AlNi4As3 [P-3m1, trigonal], P-3m1 configuration, 12% heteroatomic pairs / DFT-PBEsol / ρ_calc 7.318 g/cc / ⟨dNN⟩ 2.395 Å / cell length a 3.606 Å / lattice parameter c 19.61 Å
LaYCl6 [P-6, hexagonal], biaxially strained by +1% in the (0001) plane / DFT (r2SCAN) / volume per atom 25.6 A^3/atom
AlScY6N8 [C2/m, monoclinic] / PET-OMAD-S (machine-learned potential) / Voigt–Reuss–Hill shear modulus 110.4 GPa / polycrystalline Young's modulus (Hill) 272.8 GPa
Ni3TeO6 [R3], +1% biaxial strain in the (0001) plane / SevenNet-0 (machine-learned potential) / volume per atom 10.9 A^3/atom [measured: unstrained Ni3TeO6 (R3): volume 10.37 Å³/atom (292 K, diffraction)]
purple plague (AuAl2) / DFT-PBE / N(E) within ~0.2 eV of EF 0.306 states/eV per atom / mean Fermi speed 10.95 10⁵ m/s
VWHf2O8 [Cmmm, orthorhombic] / DFT (LDA) (remark: doubtful: it includes the strain energy of another functional's geometry) / formation enthalpy -3.24 eV atom⁻¹
anatase TiO2 [I41/amd] / DFT-PBE / volume per atom 11.7 A^3/atom [measured: volume 11.35 Å³/atom (298 K, diffraction)]
Cs2FCl [P4/mbm, tetragonal] / SevenNet-0 (machine-learned potential) / volume per atom 34.4 A^3/atom
Pd7Pt7Li2 [C2, monoclinic] / PET-OMat-S (machine-learned potential) / volume per atom 15.0 A^3/atom
CrBa2Si2O8 [Pba2, orthorhombic] / DFT (r2SCAN) / magnetization M 0.15 μ_B/atom
Pb2Pd [I4/mcm, tetragonal], external pressure of 0.5 GPa / DFT-PBEsol / volume per atom 22.8 A^3/atom [measured: Pb2Pd (I4/mcm) at ambient pressure: volume 22.95 Å³/atom (diffraction)]
Fe4SbB3O10 [Cm, monoclinic] / DFT (r2SCAN) / largest atomic spin magnetic moment 3.660 μB